First-principles data

We ran r2SCAN+rVV10 on Ba3SnS4 [R3m] and found that its formation energy per atom is -1.98 eV atom⁻¹.

When Mn2Os [Fd-3m] is calculated with PBE, the atomic volume is 11.9 Å3/atom.

When orthorhombic ZnNiF₄ [Cmmm] (start: HSE06) is calculated with spin-polarised G₀W₀@HSE06, the onset of empty d states above EC in HSE06-based G0W0 is 1.46 eV.

When Mg(OH)2·H2O [P1] is calculated with r2SCAN+D3, the formation energy per atom is -1.53 eV atom⁻¹.

We ran r2SCAN on orthorhombic LuFe₄Ge₂ [Pnnm] (no spin) and found that its formation energy per atom is 0.08 eV atom⁻¹.

Experimentally, BaGe2S5 (cubic, Fd-3m) has a density of 3.48 g/cm³. When monoclinic BaGe₂S₅ [Cm] is calculated with HSEsol, the computed Eg (direct) is 2.68 eV, the calculated density is 3.84 g/cm3 and the ΔE vs. competing phases is 38 meV atom⁻¹.

When HfO2 (P21/c) is measured, the density is 10050 kg/m³ (monoclinic) and the cohesive energy is 7.6959 eV per atom (monoclinic, 0 K). We ran PBE on monoclinic HfO₂ and found that its calculated density is 9.85 g/cm3 and its energy of cohesion is 7.68 eV atom⁻¹.

We ran r2SCAN+U on triclinic Ca₂CoAlO₅ [P1] and found that its atomic volume is 11.8 Å3/atom.

When orthorhombic Cr₃AlB₄ [Pmmm] is calculated with PBE, the computed VBM–CBM gap is 0.00 eV.

We ran PBE on monoclinic Na₂CdZnSb₂ [P2₁/m] and found that its atomic volume is 26.0 Å3/atom.

When triclinic Rb₃(OH)₃·2H₂O [P1] is calculated with r2SCAN+rVV10, the calculated density is 3.14 g/cm3 and the ΔE vs. competing phases is 10 meV atom⁻¹.

We ran RPBE on the (001) surface of Hf2Ti3Ni2Os3 [Pmma] and found that its Ead of O using RPBE is -2.23 eV.

We ran r2SCAN on rhombohedral BaAl₂O₄ [R3] and found that its net magnetic moment μ is 0.00 Bohr magnetons per atom.

We ran r2SCAN+rVV10 on rhombohedral CaPdCl₆ [R3] and found that its atomic volume is 25.2 Å3/atom.

We ran r2SCAN+U on monoclinic CaCrSiO₅ [C2/c] and found that its calculated density is 3.77 g/cm3.

When rhombohedral CsTaO₃ [R3m] is calculated with HSE06, the computed VBM–CBM gap is 4.73 eV.

We ran r2SCAN on orthorhombic LaRuB₄ [Cmmm] and found that its net magnetic moment μ is 0.00 Bohr magnetons per atom.

When Rb2LiFeF6 [Fm-3m] is calculated with r2SCAN, the calculated density is 4.20 g/cm3, the ΔE vs. competing phases is -6 meV atom⁻¹ and the energy of cohesion is 4.26 eV atom⁻¹.

We ran r2SCAN+rVV10 on hexagonal Hf₂BTe [P6₃/mmc] and found that its formation energy per atom is -0.89 eV atom⁻¹.

When Ca4P2O [I4/mmm] is calculated with r2SCAN+rVV10, the calculated density is 2.64 g/cm3, the ΔE vs. competing phases is -42 meV atom⁻¹ and the energy of cohesion is 4.62 eV atom⁻¹.

Measurements on LiZnN (F-43m) find a band gap of 1.98 eV (photoacoustic spectroscopy) and a density of 4.61 g/cm³ (antifluorite type). We ran HSE06 on cubic LiZnN [F4̄3m] and found that its computed Eg (direct) is 1.89 eV, its calculated density is 4.97 g/cm3 and its ΔE vs. competing phases is -72 meV atom⁻¹.

We ran HSEsol on tetragonal LiAgGa₂S₄ [I4̄] and found that its computed Eg (direct) is 3.20 eV, its calculated density is 3.92 g/cm3 and its ΔE vs. competing phases is -3 meV atom⁻¹.

When SrMn4O8 [I4/m] is calculated with PBE+U, the calculated density is 4.97 g/cm3 and the total DOS at the Fermi energy is 0.19 per eV per atom.

We ran r2SCAN on nickeline (NiAs) [P6₃/mmc] and found that its net magnetic moment μ is 0.00 Bohr magnetons per atom.